When Co2P (space group Fm-3m) is calculated with PET-OMat-S (machine-learned potential), the bulk elastic modulus is 220 GPa.
We ran SevenNet-0 (machine-learned potential) on PdPb2 (space group I4/mcm, tetragonal) and found that its formation enthalpy is -0.21 eV atom⁻¹.
When Y2ScInN4 (space group Pmmm) (+6.75% shear strain between [100] and [010]) is calculated with PBE, the mean distance to the closest neighbouring atom is 2.357 Å, the minimum first-shell coordination distance d_min of In is 2.379 Å and the largest In–ligand distance in the first coordination shell is 2.472 Å.
When NaScO2 (space group I41/amd, tetragonal) is calculated with SevenNet-l3i5 (machine-learned potential), the V/N is 11.7 Å3/atom. Experiment gives NaScO2 (R-3m) a volume of 11.77 Å³/atom (diffraction).
When MnZnSe2 (space group R3m, rhombohedral) is calculated with HSE06 (remark: not the ground state), the net magnetic moment μ is 1.25 Bohr magnetons per atom.
When CdCuAl4O8 (space group F-43m, cubic) is calculated with SevenNet-l3i5 (machine-learned potential), the bulk elastic modulus is 176 GPa.
We ran WC on Fe3Co2Pt (space group P-3m1, trigonal) and found that its net magnetic moment μ is 2.05 Bohr magnetons per atom.
We ran r2SCAN+rVV10 on CsFeS2 (space group Immm) (+1% uniaxial strain along [010]) and found that its hole effective mass mh* harmonically averaged over directions is 1.400 m_e and its maximum local spin moment is 3.269 Bohr magnetons.
We ran PBEsol on GdYbAl2O6 (space group P-3m1, trigonal) (at 2.5 GPa) and found that its V/N is 11.5 Å3/atom.
We ran PBEsol on GeSi3C3Sn (space group P3m1, trigonal) (-1.5% biaxial strain in the (0001) plane) and found that its out-of-plane strain ε⊥ for the (0001) orientation is 0.681 %.
We ran PBE on MnRhNiPb (space group F-43m, cubic) and found that its theoretical band gap is 0.00 eV.
We ran PBEsol on HfSi2CGe2 (space group P3m1, trigonal) and found that its mass density is 6.720 g/cm³, its mean distance to the closest neighbouring atom is 2.206 Å, its unit cell dimension a is 3.129 Å, its c-axis length is 11.42 Å and its Hf-site bond length averaged over the 10 nearest neighbours is 2.989 Å.
When Mg2CdZn2O5 (space group R3m, rhombohedral) is calculated with PBEsol, the theoretical minimum direct band gap is 0.594 eV.
We ran PBE0@PBE on ordered Mg0.5Zn0.5O (space group P-4m2, tetragonal) and found that its theoretical band gap is 4.47 eV. In the lab, Mg0.5Zn0.5O (alloy) shows a band gap of 4.5 eV (film).
When TiNb2CN2 (space group P-3m1) is calculated with PBEsol, the mean density of states in a window of roughly ±0.2 eV centred on EF is 0.432 states/eV per atom.
We ran PBE+D3 on stannite Cu2ZnSnSe4 (+1.5% biaxial strain in the (100) plane, other dimensions held) and found that its strain-induced change in total energy is 4.496 meV atom⁻¹ and its avg. in-plane stress (+ = tension) is 1.902 GPa.
We ran r2SCAN on rock salt NaI (-1.5% uniaxial strain along [111]) (remark: doubtful: differences from other cells or methods may come from unequal k-meshes, smearings or other settings; without LO-TO splitting) and found that its highest-frequency Γ mode without LO–TO splitting is 116 cm^-1. Experimentally, NaI (Fm-3m) has a highest zone-centre phonon of 115 cm⁻¹ (film, far-infrared transmission).
When NaBBr4 (space group Cmcm, orthorhombic) is calculated with PBEsol, the theoretical band gap is 4.19 eV.
When wurtzite CdO is calculated with HSE03, the theoretical minimum direct band gap is 0.898 eV. In experiments on CdO (Fm-3m), the smallest direct gap is 2.26 eV (polycrystal, optical, degenerate n-type, annealed at 900 C, Burstein-shifted, photocurrent spectroscopy).
When GeSc2Se2Te2 (space group Imm2, orthorhombic) is calculated with MACE-MPA-0 (machine-learned potential), the V/N is 26.8 Å3/atom.
When SrCaTiSnO6 (space group Pmmm, orthorhombic) (at 2.5 GPa) is calculated with r2SCAN (remark: doubtful), the average electron effective mass is 1.82 m_e.
We ran PBE+U on Mn2AlF9 (space group C2/c, monoclinic) and found that its V/N is 14.7 Å3/atom.
When Hf2ZrTiO8 (space group I-42m, tetragonal) (+3% biaxial strain in the (001) plane, other dimensions held) is calculated with PBE, the mean distance to the closest neighbouring atom is 2.013 Å, the minimum first-shell coordination distance d_min of Ti is 1.882 Å and the largest Ti–ligand distance in the first coordination shell is 1.882 Å.
We ran PET-OMat-S (machine-learned potential) on ZrSc5N6 (space group C2/m, monoclinic) (remark: without LO-TO splitting) and found that its highest-frequency Γ mode without LO–TO splitting is 613 cm^-1.
When BeZn3S4 (space group P3m1) (+1% biaxial strain in the (11-20) plane) is calculated with r2SCAN, the unit cell dimension a is 3.735 Å, the c-axis length is 12.38 Å, the mass density is 3.735 g/cm³, the mean distance to the closest neighbouring atom is 2.255 Å, the minimum first-shell coordination distance d_min of Be is 2.116 Å and the largest Be–ligand distance in the first coordination shell is 2.262 Å.
When TiSiO4 (space group I41md, tetragonal) is calculated with rigid-ion Morse (force field), the V/N is 9.4 Å3/atom.
We ran PBE on CuAu-ordered InGaP2 (space group P-4m2) (+1% biaxial strain in the (001) plane) and found that its strain-induced change in total energy is 1.422 meV atom⁻¹ and its avg. in-plane stress (+ = tension) is 1.004 GPa.
We ran HSE06 on LiFeS2 (space group C2/m, monoclinic) (remark: not the ground state) and found that its net magnetic moment μ is 0.00 Bohr magnetons per atom.
When YSc2AlN4 (space group P4/mmm, tetragonal) is calculated with r2SCAN, the average electron effective mass is 0.25 m_e.
We ran WC on Mg7SeSTe5 (space group Cm, monoclinic) and found that its theoretical minimum direct band gap is 2.148 eV.
We ran PET-OMat-S (machine-learned potential) on NdLaCrGa6 (space group F-43m, cubic) and found that its bulk elastic modulus is 68 GPa.
We ran LDA on HfTe2 (space group P-3m1, trigonal) and found that its frequency of the lowest Γ-point optical mode (negative values denote imaginary frequencies) is 106.4 cm^-1.